Simulation summary

- Ta2V4CN2 (space group C2, no. 5): SevenNet-0 (machine-learned potential) formation energy per atom -0.80 eV atom⁻¹
- HfRuCuSi2 (space group I-4m2, no. 119), (001) in-plane biaxial strain of +0.75%: MACE-MPA-0 (machine-learned potential) V/N 14.9 Å3/atom
- gallium(III) nitride (GaN) (space group P42/mnm, no. 136): DFT (r2SCAN) calculated direct gap E_g,dir 2.310 eV; vs expt.: GaN (wurtzite, P63mc): band gap = 3.5 eV (300 K)
- CsSrInCl6 (space group P312, no. 149): DFT (PBEsol) (remark: without LO-TO splitting) highest-frequency Γ mode without LO–TO splitting 256 cm-1
- LiBiS2 (space group R-3m), +1.5% biaxial strain in the (0001) plane, other dimensions held: GW (G0W0@PBE) calculated direct gap E_g,dir 1.943 eV
- TiRhCu (space group I4mm, no. 107): r²SCAN+rVV10 DOS near E_F (about ±0.2 eV) 0.400 states/eV per atom, average Fermi velocity 3.087 10⁵ m/s
- Ba2IrZnO6 (space group Fm-3m), +1% biaxial strain in the (001) plane: SCAN+rVV10 (remark: not the ground state) calculated band gap 0.00 eV
- zinc(II) oxide (ZnO), (11-20) in-plane biaxial strain of +0.8%: DD-r²SCANH calculated band gap 2.71 eV; vs expt.: unstrained ZnO (wurtzite, P63mc): band gap = 3.35 eV (300 K, direct)
- MoSeTe (space group P-3m1, no. 164): rev-vdW-DF2 (remark: without LO-TO splitting) highest-frequency Γ mode without LO–TO splitting 281 cm-1
- sodium metaborate (NaBO2) (space group Cmc21, no. 36), uniaxial [010] strain of -3%: DD-RSH-CAM calculated direct gap E_g,dir 9.303 eV
- Mg2SnS3O (space group Cm, no. 8), sheared by +3.6% between the [001] and [010] axes: DFT (PBEsol) softest optical mode frequency at q = 0 (negative if unstable) 73.46 cm-1
- orthorhombic cesium lead tribromide, uniaxial [010] strain of -1.6%: PET-MAD-S 1.6 (machine-learned potential) V/N 38.3 Å3/atom; vs expt.: unstrained CsPbBr3 (Pnma): volume = 39.66 Å³/atom (293 K, diffraction)
- LiZrNO (space group Pmmn, no. 59): RPA@r²SCAN formation energy per atom -2.25 eV atom⁻¹
- Ti2Nb4Ni5Ru (space group I4mm, no. 107): PET-OMat-S (machine-learned potential) bulk modulus 178 GPa
- Sb2Al3P5 (space group I-4m2, no. 119), at p = 3 GPa: MACE-MPA-0 (machine-learned potential) V/N 22.8 Å3/atom
- Ag4S3O3 (space group P1): DFT (PBEsol) (remark: doubtful: the cell and its end members may not have kept one structure) Ag2O3–Ag2S3 mixing energy (Fdd2 endmembers as reference) 33.35 meV/atom